First-principles data

| crystal | space group | system | theory | remark | result | measured |
|---|---|---|---|---|---|---|
| Sn5Ge8Si | Cm | substitutional bismuth on the tin site (site 2 of 5), 1-in-15 replacement | rev-vdW-DF2 | doubtful: it includes the strain energy of another functional's geometry | substitutional energy 0.79 eV | - |
| (010)-oriented ordered Mg0.25Zn0.75S0.25Se0.75 surface | Cm | 4.0 Å thick film | r2SCAN+D4 | - | surface energy σ 0.47 J m-2 | - |
| TiCo4Al5 | P4/mmm | neutral titanium vacancy defect, 40-atom supercell | r²SCAN | - | density of states N(E) averaged over approximately E_F ± 0.4 eV 0.500 states/eV per atom | - |
| RbAuI4O12 | C2 | - | DD-PBE0 | - | computed maximum gap around the Fermi energy 4.523 eV; computed E_gap (HOMO-LUMO) 4.523 eV | band gap = 2.5 eV |
| SnO (tin monoxide) | P212121 | (010) face, 13.6 Å thick film | sX-LDA | - | CBM depth below vacuum 3.70 eV | SnO (P4/nmm): electron affinity = 3.8 eV (printed film about 4 nm thick, UPS) |
| RhPt2Al3 | P4/mmm | - | PET-OMAD-S (machine-learned potential) | - | bulk elastic modulus 189 GPa | - |
| CaBi2HfO6 | R3 | substitutional mercury on the bismuth site (site 2 of 2), 1-in-6 replacement | GGA-PBEsol | - | substitutional energy 3.02 eV | - |
| PdCd | P4/mmm | neutral Cd vacancy, 32-atom cell, Pd-rich | PET-MAD-S 1.6 (machine-learned potential) | - | defect formation energy 0.77 eV | - |
| AgAu3Al2 | Amm2 | - | GAM | doubtful: it relaxed to a cell whose proportions differ from the given one's by over 8% | enthalpy of formation -0.09 eV/atom | - |
| KVCl6 | F-43m | - | HSE12s | - | computed maximum gap around the Fermi energy 1.951 eV; computed E_gap (HOMO-LUMO) 1.951 eV | - |
| CsVMo2O8 | P-3 | - | rMS-RPBEl | - | max. atomic spin moment m_s 1.699 μ_B | - |
| CdS (cadmium sulfide) | R3m | (11-20) face, 6.2 Å thick film | r2SCAN+D3(BJ) | - | CBM depth below vacuum 3.89 eV | CdS (P63mc): electron affinity = 4.5 eV (approximate value) |
| (110)-oriented B2 ScZn surface | Pm-3m | 9.3 Å thick film | LDA | - | computed band gap 0.00 eV | - |
| (010)-oriented MgZn6Ga2 surface | Immm | 3.7 Å thick film | HSE | doubtful: it includes the strain energy of another functional's geometry | surface energy σ 0.90 J m-2 | - |
| Hf3Ti2Se8Te2 | Cm | sheet, 2 layers | r2SCAN+D3(BJ) | - | density of states N(E) averaged over approximately E_F ± 0.2 eV 0.206 states/eV per atom | - |
| NaBaSr3Ta3O12 | R-3m | - | GGA-PBEsol | doubtful: the cell and its end members may not have kept one structure | alloy formation enthalpy from the Im-3m parent compounds NaBa4Ta3O12 and NaSr4Ta3O12 1.036 meV/atom | - |
| cubic perovskite strontium ferrate(IV) | Pm-3m | neutral strontium vacancy defect, 35-atom simulation cell, with respect to the elemental phases | GGA-PBEsol | - | defect formation energy 8.09 eV | - |
| Li4Sr3Ge2N6 | C2/m | neutral nitrogen vacancy defect (4-fold site), 45-atom supercell | GGA-PBEsol | doubtful: the result may have an error that comes from the set-up or the analysis | max. atomic spin moment m_s 0.046 μ_B | - |
| ordered CrTeBr0.5I0.5 | Pmm2 | - | rVV10 | - | density of states N(E) averaged over approximately E_F ± 0.2 eV 0.221 states/eV per atom; spin polarisation in the vicinity of the Fermi level 71.48 %; max. atomic spin moment m_s 3.089 μ_B | - |
| LaTaGe | P4/nmm | - | MACE-MPA-0 (machine-learned potential) | - | V/N 23.4 Å³/atom | - |
| ordered In0.75Ga0.25Se0.5S0.5 | Cm | neutral indium vacancy defect (next to 1 Ga, 1 S and 2 Se), 24-atom supercell | LDA | - | net spin magnetization integrated over the cell 0.982 μ_B; max. atomic spin moment m_s 0.257 μ_B | - |
| WMo2Se2Te4 | P-6m2 | neutral hydrogen at an interstitial site, 36-atom supercell | r2SCAN+rVV10 | - | maximum host-atom displacement 0.096 Å | - |
| (110)-oriented ordered In0.5Al0.5As0.5Sb0.5 surface | Pmn21 | 15.0 Å thick film | r²SCAN | - | surface energy σ 0.53 J m-2 | - |
| TiIrGe | P-6m2 | - | GGA-PBEsol | - | density of states N(E) averaged over approximately E_F ± 0.4 eV 0.648 states/eV per atom; shear modulus (VRH average) 87.73 GPa; VRH-averaged elastic modulus E 231.3 GPa; stiffness matrix element C11 395.6 GPa; stiffness matrix element C12 233.6 GPa; stiffness matrix element C13 76.61 GPa | - |
| Ca2Pt3PdSi4 | C222 | neutral interstitial platinum, 30-atom simulation cell, with respect to the elemental phases | optB88-vdW | doubtful: it includes the strain energy of another functional's geometry | defect formation energy 1.51 eV | - |
| ordered KInAs0.5P0.5 | P-1 | - | HSE | - | mass per unit volume 3.780 g/cm^3; mean NN distance 2.863 Å; unit-cell edge length a 5.921 Å; b lattice parameter 8.473 Å; lattice constant c 8.909 Å; average distance from P to its 3 nearest neighbors 2.652 Å | - |
| Nb3VTe8 | R-3m | 2D slab, 2L | HSE06+D3(BJ) | not the ground state | net spin moment 0.24 μB/atom | - |
| (10-10)-oriented Y3PtPd2In3 surface | P-62m | 19.7 Å thick film | HSE | - | computed band gap 0.00 eV | - |
| Zr4RhCo | I422 | neutral hydrogen at an interstitial site, 24-atom simulation cell, with respect to the elemental phases | PET-OMat-S (machine-learned potential) | - | defect formation energy -0.72 eV | - |
| Cd4Zn3S7 | Imm2 | substitutional phosphorus on the sulfur site (site 4 of 7), 1-in-14 replacement | HSE | - | computed maximum gap around the Fermi energy 1.801 eV; computed E_gap (HOMO-LUMO) 0.000 eV | - |
| YRhBi2 | P4/nmm | neutral Rh vacancy, 32-atom cell, from the pure elements | LDA | doubtful: it includes the strain energy of another functional's geometry | defect formation energy 0.31 eV | - |
| Hf2ZrIn3 | Cmmm | (010) surface, 6.6 Å film | HSE | - | density of states N(E) averaged over approximately E_F ± 0.2 eV 0.827 states/eV per atom | - |